Calculated properties

ZrO2 (No. 29) by HSE06@PBE => theoretical direct gap E_g,dir 6.069 eV; vs experiment: ZrO2 (monoclinic, P21/c): smallest direct gap 5.3 eV (electron energy loss spectroscopy)
olivine-type LiFeAsO4 by PBE+U => largest single-site spin moment (m_max) 3.750 μB
ordered MnHf0.5Ti0.5O3 (No. 146), +1% biaxial strain in the (0001) plane by DFT (LDA) => magnetization M 0.00 μ_B/atom
In2AlN3 (No. 36), +2.25% biaxial strain in the (100) plane by DFT-PBEsol => lattice parameter a 3.308 Å, lattice parameter b 18.03 Å, c-axis length 5.616 Å, mass per unit volume 5.923 g/cm^3, average nearest-neighbor distance 1.999 Å, shortest bond length from In to its first coordination sphere 2.148 Å
MgZn5Te6 (No. 146) by DFT-PBEsol => orientationally averaged effective hole mass (harmonic average) 0.252 m_e
MoSSe, ultrathin sheet, -1% biaxial strain in its plane by PBE0@PBE => theoretical direct gap E_g,dir 3.023 eV
GeS (No. 216) by vdW-DF-C09 => volume per atom 27.9 A^3/atom; vs experiment: GeS (Pnma): volume 20.54 Å³/atom (diffraction)
AlSc2N3 (No. 71) by PET-OMat-S (machine-learned potential) => lowest optical phonon frequency at Γ (imaginary shown as negative) 24.64 cm⁻¹
TiMoCo6 (No. 123) by EAM (force field) => K_0 152 GPa
Ba2AlTaO6 (No. 225) by PBE0@PBE => theoretical direct gap E_g,dir 6.191 eV
ordered GeS0.25Se0.5Te0.25 (No. 6) by DFT (LDA) => orientationally averaged effective hole mass (harmonic average) 0.318 m_e
ordered Cd0.5Zn0.5S (No. 166) by DFT-PBE => volume per atom 18.7 A^3/atom
In2GaNAs2 (No. 156) by DFT-PBE => electronic density of states near the Fermi level (within about 0.2 eV) 0.183 states/eV per atom
MnP-type NiSi (No. 62), +1.6% biaxial strain in the (001) plane, other dimensions held by DFT (LDA) (remark: doubtful: the k-mesh, or the interpolation on it, may be too coarse) => electronic density of states near the Fermi level (within about 0.2 eV) 0.259 states/eV per atom
ordered MoS0.25Se0.25Te1.5 (No. 6), +1% uniaxial strain along [010], other dimensions held by PBE+D3(BJ) => orientationally averaged effective hole mass (harmonic average) 1.248 m_e, strain-induced change in total energy 0.943 meV atom⁻¹, uniaxial stress σ (positive in tension) 1.446 GPa
ordered Sn0.25Ge0.5625Si0.1875 (No. 156) by DFT-PBEsol => lowest optical phonon frequency at Γ (imaginary shown as negative) 27.14 cm⁻¹